We ran r2SCAN on GaGeMn (space group P4/nmm, no. 129) and found that its magnetic moment is 0.78 Bohr magnetons per atom. Experiment gives it a saturation moment per atom of 0.5533 μB (4.2 K, saturation magnetization). When GaN4ScY2 (space group C2/m, no. 12) (on the lattice of Y2ScInN4) is calculated with PBEsol, the mean NN distance is 2.317 Å and the mean Ga-site bond distance (CN = 6) is 2.315 Å. When Ir3Ni4 (space group C2/m, no. 12) is calculated with PBEsol+DMFT, the largest long-lived d-shell local moment in the paramagnetic state is 0.147 Bohr magnetons, the highest instantaneous on-site magnetic moment of the d electrons is 1.058 Bohr magnetons and the QP mass enhancement is 1.335. We ran LDA on Cu5RuAl6 (space group Cmmm) and found that its formation enthalpy is -0.33 eV atom⁻¹.